We ran PBE0 on Sc3CrO6 (R-3) (remark: in its own antiferromagnetic order) and found that its magnetic moment is 0.00 μB per atom.

We ran optB88-vdW on Tl₄PbTe₃ (I4/mcm) and found that its lattice parameter a is 8.962 Å and its unit cell dimension c is 13.357 Å. Measurements on it find a = 8.841 Å (tetragonal).

We ran r2SCAN0 on MgSiO₃ ilmenite and found that its lattice parameter a is 4.697 Å and its unit cell dimension c is 13.472 Å. As measured, MgSiO3 (R-3) has a = 4.728, c = 13.559 Å (ilmenite type).

When TbB₄ (P4/mbm) is calculated with LAK, the ΔEf is -0.62 eV atom⁻¹.

When Na₆Si₃OS₈ (P2₁/c) is calculated with HSE06 hybrid DFT, the volume is 22.4 Å3/atom.

When Ta5Ge3 (I4/mcm) is calculated with vdW-DF-cx, the ΔEf is -0.42 eV atom⁻¹.

We ran HSE06, corrected for spin-orbit coupling on Eu2W3O12 (C2/c) and found that its theoretical bandgap is 3.27 eV.

We ran r2SCAN meta-GGA on Hf2SnC MAX phase (P63/mmc) and found that its atomization energy per atom is 6.73 eV atom⁻¹.

We ran MS2 on TmAu₃ (Pmmn) and found that its ΔEf is -0.72 eV atom⁻¹.

We ran PET-MAD (a learned potential that was trained on r2SCAN), at its own relaxed structure and not DFT's on celestine (SrSO₄) (Pnma) and found that its ΔEf is -2.43 eV atom⁻¹. When it is measured, the formation enthalpy is -1449.8 kJ/mol (298 K, precipitated).

We ran DFT-LDA on C15 ZrMo₂ (Fd3̄m) and found that its bulk modulus B0 is 211 GPa. Measurements on ZrMo2 (Fd-3m) find a bulk modulus of 200.4 GPa (longitudinal and transverse sound velocities).

We ran LAK on trigonal SrGe₂ and found that its ΔEf is -0.45 eV atom⁻¹.

We ran BLYP on chrysoberyl (BeAl₂O₄) (remark: of the electrons alone, at long wavelengths) and found that its refractive index is 1.76 and its n_max − n_min is 0.00945. Experimentally, BeAl2O4 (Pnma) has a refractive index of 1.748 (chrysoberyl, natural mineral) and a size of the birefringence of 0.009 (chrysoberyl, single crystal, approximate).

When CuSe₃Br (Pmna) is calculated with DFT (PBE), the aggregate shear modulus is 7.69 GPa, the isotropic Young's modulus is 20.1 GPa, the isotropic Poisson ratio ν is 0.303, the second-order elastic constant C11 is 65.4 GPa, the second-order elastic constant C12 is 9.5 GPa and the second-order elastic constant C13 is 15.2 GPa.

We ran revPBE+D3 on Ag8GeS6 (Pna21) and found that its lattice parameter a is 14.915 Å, its length of lattice vector b is 7.255 Å and its unit cell dimension c is 10.491 Å. In experiments on Ag8GeS6 (Pna21), a = 15.147, b = 7.469, c = 10.584 Å (powder X-ray diffraction, on the paper's own axes).

When Ag₃VO₄ (C2/c) is calculated with r2SCAN+rVV10, the ΔEf is -1.27 eV atom⁻¹.